Simulation summary

CaHg5Zn2 (Immm)
functional: r²SCAN
net spin moment: 0.00 μ_B/atom

B<sub>2</sub>Ba<sub>2</sub>MgO<sub>6</sub> (R-3m), temperature: 300
functional: r²SCAN
max. principal κ<sub>L</sub> (300 K, BTE, r2SCAN): 3.73 W m⁻¹ K⁻¹
isotope-pure κ<sub>ph</sub> at T = 300 K, averaged over directions (BTE, r2SCAN): 3.26 W m⁻¹ K⁻¹
fractional four-phonon contribution to the inverse lifetime of heat-carrying phonons at 300 K from Boltzmann transport theory at the r2SCAN level: 19 %
Λ<sub>50</sub> at 300 K (phonon BTE, r2SCAN): 9.0 nm

Al<sub>3</sub>Ir (Pm-3n)
functional: isotropic Eliashberg theory in PBEsol
isotropic Migdal–Eliashberg critical temperature: 0.0 K

F<sub>4</sub>K<sub>3</sub>Tl (R3m)
functional: HSE06
theoretical band gap: 4.69 eV

H<sub>2</sub>Pt<sub>5</sub>Si (P4/mmm)
functional: r²SCAN
enthalpy of formation: -0.19 eV per atom

Cs<sub>2</sub>O<sub>7</sub>SrTa<sub>2</sub> (P-1)
functional: r²SCAN
ρ: 5.22 g/cm3
atomization energy per atom: 6.08 eV per atom

Ni3MnO4 (R-3m)
functional: r2SCAN+U
ρ: 6.40 g/cm3

As<sub>3</sub>KMn<sub>4</sub> (P4/mmm)
functional: r2SCAN+rVV10, averaged at 300 K
average effective mass of holes: 0.82 m₀

K<sub>2</sub>LaO<sub>4</sub>Y (C2/m)
functional: r²SCAN
remark: without LO-TO splitting
top zone-centre optical mode: 476 cm⁻¹

AlCa<sub>2</sub>O<sub>6</sub>Ta (P2<sub>1</sub>/c)
functional: r²SCAN
off-diagonal share of κ<sub>lat</sub> at 300 K with the r2SCAN meta-GGA: 9 %
anisotropy factor κ<sub>lat</sub>(max)/κ<sub>lat</sub>(min) at T = 300 K from the BTE with the r2SCAN meta-GGA: 1.11
300 K lattice thermal conductivity (LTC) in the lowest-κ direction from r2SCAN Boltzmann transport calculations: 6.17 W m⁻¹ K⁻¹
mode-averaged phonon linewidth normalized by frequency at 300 K with the r2SCAN meta-GGA: 1.8 %
max. principal κ<sub>L</sub> (300 K, BTE, r2SCAN): 6.84 W m⁻¹ K⁻¹
Λ<sub>50</sub> at 300 K (phonon BTE, r2SCAN): 36.9 nm

Al<sub>2</sub>MnTi (P4/mmm)
functional: r²SCAN
ρ: 4.36 g/cm3
ΔE vs. competing phases: 18 meV/atom
atomization energy per atom: 4.15 eV per atom
density of states at the Fermi level: 0.66 per eV per atom

Ag2TaNbO6 (R3)
functional: r²SCAN
ρ: 7.98 g/cm3
ΔE vs. competing phases: 14 meV/atom
atomization energy per atom: 5.87 eV per atom

CuLi<sub>2</sub>PSi (R3m)
functional: PBE
net spin moment: 0.00 μ_B/atom

barium zinc oxide (BaZnO<sub>2</sub>) (C2/c)
functional: r²SCAN
theoretical band gap: 1.78 eV

Heusler Fe2TiSn (Fm-3m)
functional: r²SCAN
enthalpy of formation: -0.12 eV per atom

rubidium germanium tribromide (RbGeBr<sub>3</sub>) (R3m)
functional: HSE06
theoretical band gap: 1.26 eV
observed: RbGeBr3 (perovskite): band gap = 2.74 eV

Ac<sub>2</sub>O<sub>9</sub>Zr<sub>3</sub> (Pmma)
functional: PBE0
theoretical band-gap energy (incl. SOC): 5.92 eV
ρ: 6.91 g/cm3

N<sub>12</sub>Na<sub>2</sub>Zn (I-42m)
functional: r²SCAN
net spin moment: 0.00 μ_B/atom

Cs<sub>2</sub>Se<sub>2</sub>Te (Cmc2<sub>1</sub>)
functional: r2SCAN, of the electrons alone, at long wavelengths
birefringence magnitude: 0.704
n: 2.385

Hg<sub>2</sub>Mn<sub>4</sub>P<sub>6</sub>Sr<sub>3</sub> (C2/m)
functional: r2SCAN+rVV10
largest principal effective mass of holes: 1.59 m₀
separation ΔE between the top valence band and the next lower band at the hole band edge: 0.22 eV
minimum interband spacing to the next-higher band over near-edge electron states: 0.00 eV
smallest separation ΔE<sub>min</sub> to the next band for near-edge hole states: 0.05 eV
absolute CBM offset between spin channels: 0.00 eV
energy separation between the VBM and the opposite-spin valence band edge: 0.00 eV

rhombohedral yttrium oxide fluoride (R-3m)
functional: HSE06
theoretical smallest direct band-gap energy E<sub>g</sub>,dir: 6.65 eV
observed: band gap = 7.2 eV (powder)

BaHO<sub>3</sub>Sc (Pmc2<sub>1</sub>)
functional: HSE06
theoretical smallest direct band-gap energy E<sub>g</sub>,dir: 5.10 eV

Ge<sub>2</sub>NiV<sub>5</sub> (I4/mcm)
functional: PBEsol
V/N: 12.9 Å³/atom

zinc-blende magnesium selenide (F-43m)
functional: r2SCAN+rVV10
α<sub>V</sub> K<sub>T</sub> (r2SCAN, 300 K): 0.82 MPa/K